[rev-vdW-DF2] NiRh₂MgC in P4/mmm: cell volume per atom = 12 Å³ per atom
[DFT-r2SCAN] SrPtZnAl2 in I4mm: cell volume per atom = 20 Å³ per atom
[PET-OMAD-S (machine-learned potential)] SnLiAs in R3̄m: cell volume per atom = 22 Å³ per atom
[rev-vdW-DF2] LiRh₂Zr in P4/mmm: cell volume per atom = 15 Å³ per atom
[r2SCAN+SOC] Cs2K2Mg4Sb3As in I4mm: enthalpy of formation = -0.7 eV per atom
[DFT-PBEsol] Ga₂Ni₄ScY in P6̄m2: wavenumber of the lowest-lying optical phonon at the Brillouin zone centre (negative if imaginary) = 87.63 1/cm, 300 K lattice-scattering resistivity in the basal plane = 15.71 μΩ-cm, phonon-limited electrical resistivity ρc at room temperature = 36.97 μΩ-cm, electron-phonon coupling parameter = 0.338, electronic mean free path at room temperature = 6.138 nm
[DFT-r2SCAN] Mo₄W₅ in I4/mmm, at 5 GPa: length of lattice vector a = 9.430 Å, unit cell dimension c = 3.144 Å, volumetric mass density = 15.48 g/cm³, mean nearest-neighbor separation = 2.721 Å, d_min(Mo–first shell) = 2.720 Å, distance from molybdenum to the furthest atom in its first coordination sphere = 2.724 Å
[DFT-PBEsol] IrHf₃Zr₂ in R3̄m: wavenumber of the lowest-lying optical phonon at the Brillouin zone centre (negative if imaginary) = 49.08 1/cm
[N12] AgAlSiS4 in I-4, +1% biaxial strain in the (001) plane: cell volume per atom = 22 Å³ per atom
[DFT-HSE06] GaAlPAs in R3m, on the lattice of InAlPAs: computed Eg (direct) = 1.398 eV
[DFT-PBEsol] IrMoV₂ in P4/mmm: average DOS within approximately ±0.2 eV of the Fermi level = 1.073 states/eV per atom, mean Fermi velocity ⟨vF⟩ = 3.176 10⁵ m/s, shear modulus (VRH average) = 100.6 GPa, E_Hill = 268.7 GPa, c11 = 414.2 GPa, c12 = 192.5 GPa
[DFT-PBEsol] MoSe₃ (molybdenum triselenide) in Imma: average DOS within approximately ±0.2 eV of the Fermi level = 0.654 states/eV per atom
[DFT-r2SCAN] ZnSiN₂ (zinc silicon nitride) in P3m1: length of lattice vector a = 3.045 Å, unit cell dimension c = 5.221 Å, volumetric mass density = 4.813 g/cm³, mean nearest-neighbor separation = 1.776 Å, d_min(Zn–first shell) = 1.942 Å, distance from zinc to the furthest atom in its first coordination sphere = 2.101 Å
[PET-OMAD-S (machine-learned potential)] Ga₂RuV₅ in P4̄m2: c44 = 68.48 GPa, VRH Poisson's ratio = 0.308, longitudinal acoustic velocity (polycrystalline average) = 6.098 km s⁻¹, polycrystalline transverse sound velocity = 3.210 km s⁻¹, Debye temperature from elastic constants = 453.4 K
[DFT-PBEsol] Sn3Pb3S2Se4 in C2: mean Pb–neighbor distance (6 nearest neighbors) = 3.010 Å, mean Sn–neighbor distance (6 nearest neighbors) = 2.947 Å
[MACE-MPA-0 (machine-learned potential)] calcite calcium carbonate in R3̄c: cell volume per atom = 13 Å³ per atom [measured: volume = 12.27 Å³/atom (diffraction)]
[DFT-PBEsol] Zr6C2N in P-31m: average DOS within approximately ±0.2 eV of the Fermi level = 0.915 states/eV per atom
[r2SCAN+D3(BJ)-ATM] RhNaS₂ in P3̄m1, -1% uniaxial strain along [11-20]: static dielectric constant κ = 12
[MS-B86bl] Ag₄PdCu in C2/m: computed E_gap = 0.0 eV
[sX-LDA] Fe₄Si₃Ge in Im3̄m: computed E_gap = 0.0 eV
[rVV10] SnO (tin monoxide) in Pca2₁, at 4 GPa: cell volume per atom = 17 Å³ per atom [measured: SnO (P4/nmm) at ambient pressure: volume = 17.48 Å³/atom (diffraction)]
[RPA@r2SCAN] Al₂BiLaO₆ in I4mm (remark: doubtful: the cell and its end members may not have kept one structure): mixing enthalpy with respect to P4mm BiAlO₃ and P4mm LaAlO₃ = 5.182 meV/atom
[DFT-PBEsol] Ga₂Au₃ in P3̄m1: wavenumber of the lowest-lying optical phonon at the Brillouin zone centre (negative if imaginary) = 47.93 1/cm
[rVV10] Sn₂WSSe₅ in P3m1: wavenumber of the lowest-lying optical phonon at the Brillouin zone centre (negative if imaginary) = 19.79 1/cm